Computed values

Within PBE, the (11-20) surface of wurtzite InP (P63mc) (8.4 Å film) is found to have a calculated VBM–CBM gap of 1.4 eV. In experiments on InP (P63mc), the band gap is 1.42 eV (nanostructure, 300 K, photoluminescence).

Nb$_2$Mo$_2$Se$_5$S (Pm) was studied in r2SCAN, where its calculated VBM–CBM gap equals 0.0 eV.

A (100) slab of Ti$_3$MoSi$_2$C$_6$ (C2) (slab thickness = 9.7 Å) was studied in r²SCAN+D3(BJ)-ATM, where its calculated VBM–CBM gap equals 0.0 eV.

Within PBEsol, the (001) surface of NiS (Fm-3m) (4.7 Å film) is found to have a calculated VBM–CBM gap of 0.0 eV. In experiments on bulk NiS (hexagonal NiAs-type, low-temperature phase, P63/mmc), the band gap is 0.15 eV (single crystal, optical reflectivity).

Within HSEsol, a (100) slab of In$_2$AsSb (Pmn2$_1$) (slab thickness = 9.1 Å) is found to have a calculated VBM–CBM gap of 1.3 eV. As measured, InAs0.50Sb0.50 (alloy, zinc blende, F-43m) has a band gap of 0.11 eV (film, 5 K, magneto-infrared transmission).

Within HSE06, a (010) slab of RuAs$_4$ (P2$_1$/c) (slab thickness = 10.2 Å) (remark: doubtful: the step to a band edge, which was taken from another method's bands, may not hold here) is found to have a calculated VBM–CBM gap of 0.8 eV.

Within WC, a (001) surface slab of AuCu$_5$ (~13 Å thick ({111} of the parent cubic lattice), outermost Cu replaced by Mg) is found to have a calculated VBM–CBM gap of 0.0 eV.

Ge$_2$P$_2$Te (P$\bar{3}$m1) was studied in LDA, where its calculated VBM–CBM gap equals 0.0 eV.

Within r2SCAN, a (100) slab of PdAu (P4/nmm) (slab thickness = 7.2 Å) is found to have a calculated VBM–CBM gap of 0.0 eV.

A (010) slab of m-zirconium dioxide (slab thickness = 5.2 Å) was studied in HSE06@PBE, where its calculated VBM–CBM gap equals 3.7 eV. Experiment gives bulk ZrO2 (P21/c) a band gap of 5.5 eV.

Within PBE, a (10-11) film of Mg (about 11 Å thick, with Cd for the outermost Mg) is found to have a calculated VBM–CBM gap of 0.0 eV.

The (11-20) surface of GaAl2P3 (P3m1) (7.7 Å film) was studied in PBE, where its calculated VBM–CBM gap equals 1.3 eV.

A (010) slab of Ta$_2$O$_5$ (tantala) (Pmmn) (slab thickness = 6.5 Å) was studied in AM05, where its calculated VBM–CBM gap equals 1.7 eV. As measured, bulk Ta2O5 (phase not stated) has a band gap of 3.9 eV.

Within PBE0@PBE, a sheet of monoclinic As2Se3 (P21/c) (3 layers) is found to have a calculated VBM–CBM gap of 2.9 eV. Experimentally, bulk As2Se3 (P21/c) has a band gap of 1.85 eV.

A (100) slab of CsCNS (Pnma) (slab thickness = 12.3 Å) was studied in HSE06@PBE, where its calculated VBM–CBM gap equals 5.1 eV.

Within LDA, a freestanding sheet of BN (boron nitride) (P$\bar{6}$m2) (1L) is found to have a calculated VBM–CBM gap of 4.5 eV. Measurements on BN (P-6m2) find an optical gap of 6.15 eV (nanostructure, 1 layer, 4 K, deep-UV reflectance contrast).

Within r²SCAN+rVV10, Cs$_3$TlSn$_2$Cl$_{12}$ (P$\bar{4}$m2) is found to have a calculated VBM–CBM gap of 3.0 eV.

Sr2ZrTiO6 (Fm-3m) was studied in GW (G0W0 from PBE), where its calculated VBM–CBM gap equals 4.2 eV.

Mg2SiGeO6 (R3) was studied in PBE, where its calculated VBM–CBM gap equals 5.0 eV.

A (10$\bar{1}$0) slab of PtSb$_2$ (platinum diantimonide) (P$\bar{3}$m1) (slab thickness = 10.4 Å) was studied in optB88-vdW, where its calculated VBM–CBM gap equals 0.0 eV. Measurements on bulk PtSb2 (pyrite, Pa-3) find a band gap of 0.11 eV.

InAlP$_2$ (Cm) was studied in PW91, where its calculated VBM–CBM gap equals 1.5 eV. Experiment gives Al0.5In0.5P (alloy, F-43m) a smallest direct gap of 2.69 eV (film, 5 K).

SnSiO$_4$ (Cmmm) was studied in HSE06@PBE, where its calculated VBM–CBM gap equals 4.0 eV.

Within HSE03, the (11-20) surface of Al5P3As2 (R3m) (7.9 Å film) is found to have a calculated VBM–CBM gap of 1.8 eV.

Within HSE06@PBE, YTaO$_4$ (yttrium tantalate) (P2$_1$) is found to have a calculated VBM–CBM gap of 5.0 eV. In the lab, YTaO4 (phase not stated) shows an optical gap of 5.0 eV (luminescence excitation spectrum).

A (0001) slab of C40 tantalum digermanide (slab thickness = 6.8 Å) was studied in r2SCAN, where its calculated VBM–CBM gap equals 0.0 eV. Experimentally, bulk TaGe2 (C40, P6222) has a band gap of 0 eV (a metal, no gap).

A (11$\bar{2}$0) slab of Cd$_2$Zn$_2$S$_3$Te (P3m1) (slab thickness = 8.1 Å) was studied in r2SCAN, where its calculated VBM–CBM gap equals 2.0 eV.

Within HSE06@PBE, a (110) slab of zinc blende aluminum phosphide (slab thickness = 7.8 Å) is found to have a calculated VBM–CBM gap of 2.2 eV. Measurements on bulk AlP (F-43m) find a band gap of 2.45 eV (300 K).

The (110) surface of zinc-blende SiGe (F-43m) (7.8 Å film, hydrogen-capped) was studied in HSE06@PBE, where its calculated VBM–CBM gap equals 1.9 eV. Experimentally, Si0.5Ge0.5 (alloy, amorphous) has an optical gap of 1.43 eV (film, hydrogenated a-Si,Ge:H, about 50 at.% Ge, magnetron sputtered, Tauc plot).

Na (Im-3m) was studied in revPBE+D3, where its calculated VBM–CBM gap equals 0.0 eV. Measurements on Na (Im-3m) find a band gap of 0 eV (bcc, a metal, no gap).

Within GLLB-SC, a (11$\bar{2}$0) slab of Al$_2$AsSb (P3m1) (slab thickness = 8.4 Å) is found to have a calculated VBM–CBM gap of 2.4 eV.

HfTi$_3$O$_8$ (I$\bar{4}$2m) was studied in PBEsol, where its calculated VBM–CBM gap equals 2.5 eV.

A (11$\bar{2}$0) slab of SrCeO$_3$ (strontium cerate) (P3m1) (slab thickness = 3.9 Å) was studied in HSE06, where its calculated VBM–CBM gap equals 3.8 eV.